orthorhombic ordered W$_{0.5}$Mo$_{0.5}$ (space group Cmmm) by WC -> density of states within about 0.2 eV of the Fermi energy 0.539 states/eV per atom, Fermi velocity averaged over the Fermi surface 7.702 10⁵ m/s
FeSi-type ruthenium monosilicide by WC -> calculated bandgap 0.24 eV; vs experimental value: band gap 0.26 eV (electrical transport)
tetragonal scandium niobate (space group P-4m2), with the lattice vectors of YNbO$_{4}$ by PBE (remark: doubtful) -> m$_{e}$* 0.62 m_0
rhombohedral Cd$_{7}$S$_{6}$Se (space group R3m) by LDA -> harmonic average of the effective mass of holes over crystal directions 0.287 m_0
K2TaNbO6 (space group Fm-3m) by MACE-MPA-0 (machine-learned potential) -> cell volume per atom 13.2 Å³ per atom
tetragonal SrCaZr$_{2}$O$_{6}$ (space group I-42m), +2% uniaxial deformation along [001], cell otherwise fixed by PBEsol -> ⟨d$_{NN}$⟩ 2.187 Å, distance from oxygen to the closest atom in its first coordination shell 2.087 Å, maximum first-shell O–neighbour separation r$_{max}$ 2.113 Å
Y3Ga8 (space group Immm) by r2SCAN+rVV10 -> density of states within about 0.4 eV of the Fermi energy 0.263 states/eV per atom
orthorhombic NiGe (space group Pnma) by PBEsol -> density of states within about 0.2 eV of the Fermi energy 0.275 states/eV per atom
HfSSe (space group P-3m1), P-3m1 order with 38% unlike pairs by r²SCAN (remark: doubtful: it includes the strain energy of another functional's geometry) -> heat of formation -1.69 eV per atom
orthorhombic BiPb$_{2}$TaO$_{6}$ (space group Pmm2) by r²SCAN (remark: doubtful) -> harmonic average of the effective mass of holes over crystal directions 1.499 m_0
tetragonal MnFePdNi (space group P4mm) by r²SCAN -> unit-cell parameter a 2.740 Å, cell length c 6.974 Å, theoretical density 8.750 g/cc, ⟨d$_{NN}$⟩ 2.550 Å
CuCdAsBr, 2D form by PBEsol+SOC (remark: doubtful) -> electron work function 5.16 eV
orthorhombic ordered Ge$_{0.8}$Si$_{0.2}$ (space group Imma), under biaxial strain of +1.5% in the (001) plane by GFN1-xTB (tight binding) -> calculated bandgap 0.00 eV; vs experimental value: unstrained Ge0.8Si0.2 (diamond, random alloy, Fd-3m): band gap 0.85 eV (300 K)
PbCd2ZnSe4 (space group P3m1) by HSE06@PBE -> calculated smallest valence-to-conduction band gap at the same k-point 1.684 eV
tetragonal tantalum arsenide (space group I4$_{1}$md) by SevenNet-0+D3(BJ) (machine-learned potential) -> cell volume per atom 17.1 Å³ per atom
monoclinic ordered Mg$_{0.5}$Zn$_{0.5}$O (space group C2/m), +2% uniaxial deformation along [010] by r²SCAN -> ε$_{s}$ 16.7
rhombohedral CuCoS$_{2}$ (space group R-3m) by MACE-MPA-0 (machine-learned potential) -> heat of formation -0.29 eV per atom
cubic ZrPtSi (space group F-43m) by LDA -> calculated bandgap 1.40 eV
hexagonal CsLuS$_{2}$ (space group P6$_{3}$/mmc), under biaxial strain of +1.5% in the (0001) plane by TPSS -> calculated smallest valence-to-conduction band gap at the same k-point 2.977 eV
rhombohedral Mn$_{2}$P$_{2}$S$_{3}$Se$_{3}$ (space group R3), under biaxial strain of +1% in the (0001) plane by vdW-DF-cx -> calculated bandgap 1.21 eV
antifluorite K2O (space group Fm-3m) by PET-OMAD-S (machine-learned potential) -> polycrystalline P-wave velocity 4.382 km s⁻¹, speed of sound (shear waves, polycrystal) 2.258 km s⁻¹, θ$_{D}$ from the mean sound velocity 272.2 K
orthorhombic PdNiSn$_{8}$ (space group C222) by PBE -> heat of formation -0.11 eV per atom
tetragonal ScBiAl$_{2}$O$_{6}$ (space group P4/mmm) by PBEsol -> lowest optical phonon frequency at Γ (imaginary shown as negative) -281.0 cm⁻¹
orthorhombic NbWMoSi$_{6}$ (space group Fmm2) by PET-MAD-S 1.6 (machine-learned potential) -> cell volume per atom 13.7 Å³ per atom